Calculated properties

Formula & Symmetry & Case & experimental value & Theory & Calculated smallest direct band-gap energy E_g,dir [eV] \\
\hline
Cd12Ge17B8O58 & No. 81 & single point on the r2SCAN geometry & - & mBJ & 4.30 \\
perite PbBiO2Cl & - & single point on the r2SCAN geometry & optical gap = 2.45 eV (at an unstated temperature, by diffuse reflectance, on a powder) & QSGW & 4.43 \\
Pb7Bi4Se13 & No. 12 & r2SCAN+rVV10 optimized structure & band gap = 0.29 eV (monoclinic) & CAM-B3LYP & 3.17 \\
stannite Cu2CoSnS4 & - & single point on the r2SCAN geometry & - & B3LYP & 1.90 \\
Cs2HgCl4 & Pnma & - & - & revPBE+D3 & 3.04 \\
rocksalt MgS & - & - & - & r²SCANh & 5.24 \\
wurtzite CdS & No. 186 & - & band gap = 2.42 eV (wurtzite, at Γ) & GGA-PBEsol & 1.09 \\
K2Au2SnS4 & No. 2 & r2SCAN+rVV10 optimized structure & - & an optimally tuned hybrid with spin-orbit coupling & 3.48 \\
orthorhombic BaI2 & Pnma & - & - & SCAN & 3.80 \\
GdFe3(BO3)4 & No. 155 & - & - & HSE06+D3 & 3.83 \\
cubic Rb2SnBr6 & - & r2SCAN+rVV10 optimized structure & - & DD-r²SCANH with spin-orbit coupling & 3.37 \\
Ga4SnS7 & No. 7 & - & band gap = 3.1 eV & PBE0 & 4.09 \\
CsTa3O6(SeO3)2 & P-3m1 & on the r2SCAN structure & - & G₀W₀@PBE & 4.53 \\
cubic Ag2WO4 & - & - & band gap = 3.21 eV (powder, diffuse reflectance) & HSE06 hybrid DFT & 3.36 \\
LiCu3TiS4 & No. 215 & - & - & revPBE+D3 & 1.89 \\
PbVO3Cl & No. 62 & - & band gap = 2.25 eV (powder, diffuse reflectance) & B3LYP & 3.91 \\
K4Nb2S11 & No. 29 & r2SCAN+rVV10 optimized structure & - & HISS & 2.68 \\
CaAlSiN3 & No. 9 & single point on the r2SCAN geometry & CaAlSiN3 (Cmc21): optical gap = 5.3 eV (powder, absorption edge, approximate, diffuse reflection) & HSE06 with spin-orbit coupling & 4.76 \\
RbPSe6 & No. 29 & - & - & PBE0 & 3.52 \\
zinc-blende BP & F-43m & - & BP (F-43m): smallest direct gap = 4.25 eV (film, photo- and electroreflectance) & vdW-DF-cx & 3.40 \\
RbBiGeS4 & No. 14 & - & - & LAK & 2.70 \\
Bi12SiO20 & I23 & on the r2SCAN structure & - & HSE06 with spin-orbit coupling & 3.50 \\
Tl2Hg3S4 & No. 15 & - & - & r²SCANh & 2.68 \\
KInS2 & No. 15 & - & - & PBE+D3 & 2.17 \\